First-principles data

monoclinic In$_{3}$Au$_{4}$Pd$_{2}$ (space group C2/c, no. 15) by HSE06 => calculated band gap 0.00 eV
rhombohedral GaPd$_{2}$La (space group R$\bar{3}$m, no. 166) by HSE06 => calculated band gap 0.00 eV
Ir3RhIn4 (space group I4/mmm), (100) surface, 4.6 Å film by HSE06 => calculated band gap 0.00 eV
(0 1 0) orthorhombic CaH$_{2}$F$_{4}$ surface (space group Fddd, no. 70), 7.5 Å film by r2SCAN => calculated band gap 7.92 eV
(1 0 0) orthorhombic ZnBaOS surface (space group Pca2$_{1}$, no. 29), 9.4 Å film by HSE06 => calculated band gap 3.24 eV; vs expt.: bulk ZnBaOS (Cmcm): band gap = 3.9 eV (powder, diffuse reflectance)
(1 1 0) cubic Al$_{2}$NiPt surface (space group Fm$\bar{3}$m, no. 225), 8.4 Å film by HSE06 => calculated band gap 0.00 eV
(11$\bar{2}$0) hexagonal CuYSi surface (space group P6$_{3}$/mmc, no. 194), 8.2 Å film by r2SCAN => calculated band gap 0.00 eV
V5MoRu2C2N2 (space group C2) by PBEsol => calculated band gap 0.00 eV
(0 0 1) orthorhombic CdCa$_{2}$O$_{3}$ surface (space group Immm, no. 71), 15.0 Å film by HISS => calculated band gap 3.20 eV
SbS2 (space group C2/m) by HSEsol => calculated band gap 1.39 eV
HfTe4 (space group P4/mcc), (110) surface, 13.8 Å film by WC => calculated band gap 0.00 eV
Al$_{3}$MoTi$_{2}$, thin (100)-oriented layer, about 8 Å thick (on the ordered crystal's own axes), with Ge for the outermost Al by HSE06 => calculated band gap 0.00 eV
rhombohedral GaInSSe$_{2}$ (space group R3m, no. 160), atomically thin sheet, 3 layers by HSE06+D3(BJ) (remark: doubtful: the run may have ended in a false, metastable or unconverged electronic or spin state) => calculated band gap 0.37 eV
MgHg4Se5 (space group I-4m2) by HSE06 => calculated band gap 0.42 eV
AlGaSeSTe (space group Cc) by PBEsol => calculated band gap 1.82 eV
NaLuO2 (space group R-3m), (11-20) surface, 9.9 Å film by PBEsol => calculated band gap 2.42 eV